Computed values

[PBE] Hf3Zr2Sn [Pmm2], Y substituting for Zr (site 3 of 3), 1 in 8 (remark: doubtful: it includes the strain energy of another functional's geometry): substitution energy = 0.52 eV
[r²SCAN] CeNi2B2C [I4/mmm, #139] (remark: doubtful: it includes the strain energy of another functional's geometry): formation energy = -0.53 eV per atom
[PBEsol] Sc3CoC4 [Immm, #71], (100) slab, 8.5 Å thick layer: surface energy = 2.44 J/m²
[PBE+U] ramsdellite MnO2 (remark: not the ground state): largest spin moment on one atom = 3.069 μB [experimental value: MnO2 (rutile, P42/mnm): ordered moment 2.34 μB (for Mn, neutron scattering)]
[PBEsol] Cr3Si [Pm-3n], neutral Si-on-Cr antisite, 32-atom cell: mean outward shift of the defect site's first shell of neighbours = 0.006 Å, largest shift of a host atom = 0.022 Å
[PBE] CdS [I-4m2, #119], manganese dopant on a cadmium site (Mn_Cd), +2% equibiaxial strain parallel to (001), Mn doping level 12.5%: lattice constant a = 4.275 Å, lattice constant c = 5.645 Å, mean distance from the doped site to its 4 nearest neighbours = 2.457 Å, change in volume per atom = -1.935 %
[PBE+D3(BJ)] ScSbSe2Te [R3m, #160], two-dimensional (2D) nanosheet, 2-layer slab: cleavage energy = 0.57 J/m²
[PBE] ZrTiSi4 [Amm2, #38], neutral antisite zirconium on the titanium sublattice (Zr_Ti), 30-atom supercell, referenced to the pure elements: formation energy = -0.17 eV
[r²SCAN] SiGe [Pmma, #51], (100) slab, 9.9 Å layer with hydrogen surface passivation: ionization potential = 4.71 eV
[PBE] Li2HfWO6 [R3], neutral Li vacancy (3-fold site), 40-atom cell: mean outward shift of the defect site's first shell of neighbours = 0.177 Å, largest shift of a host atom = 1.167 Å
[PBE] Al3P2As [Imm2]: hole mass (harmonic mean over directions) = 0.308 m_e, shear modulus (Hill average) = 44.35 GPa, Young's modulus (Hill average) = 111.7 GPa
[PBEsol] Rh3Al [P6_3/mmc, #194], (0001) slab, 4.3 Å thick layer: surface energy = 2.17 J/m²
[GFN1-xTB (tight binding)] AlGaP2 [Cm, #8]: volume = 23.1 Å³ per atom
[PBE] Y3Fe2 [P6_3/m, #176]: net magnetic moment = 0.10 μB per atom
[PBEsol] Ga4TeSe3 [P3m1, #156], neutral gallium self-interstitial (Ga_i), 32-atom supercell, referenced to the pure elements (remark: doubtful: it includes the strain energy of another functional's geometry): formation energy = 1.31 eV
[LDA] Ga4TeSe2S [P3m1]: calculated widest gap near the Fermi level = 0.401 eV, calculated gap between filled and empty levels = 0.401 eV
[PBE+D3(BJ)] Al5InTe3Se3, two-dimensional (2D) nanosheet (remark: doubtful): ionization potential = 5.05 eV
[LDA] BiSbSeTe2 [R3m, #160], two-dimensional (2D) nanosheet, 2-layer slab (remark: doubtful): ionization potential = 4.96 eV
[PBE+D3(BJ)] Bi6TeSe5 [P3m1, #156], chlorine dopant on a selenium site (Cl_Se) (site 4 of 5), site fraction 1/15: calculated gap between filled and empty levels = 0.000 eV
[PBE] Zr3CN [R3c, #161]: lattice constant a = 5.707 Å, lattice constant c = 15.95 Å
[LDA] Cs2SnI6 double perovskite: volume = 40.7 Å³ per atom [experimental value: volume 43.67 Å³/atom (293 K, diffraction)]
[PBEsol] wurtzite MgTe [P6_3mc, #186], neutral oxygen interstitial (O_i), 36 atoms/cell: largest shift of a host atom = 0.924 Å
[CHGNet 0.3.0 (machine-learned potential)] NaSi2N3 [Cmc21], (110) surface, 14.3 Å film: surface energy = 1.13 J/m²
[PBEsol] Sn2Ge3Se2Te3 [Cm, #8]: lattice constant a = 21.96 Å, lattice constant b = 4.178 Å, lattice constant c = 6.019 Å, density = 6.212 g/cm³, mean distance to the nearest neighbour = 2.768 Å, β of the conventional cell = 105.4 °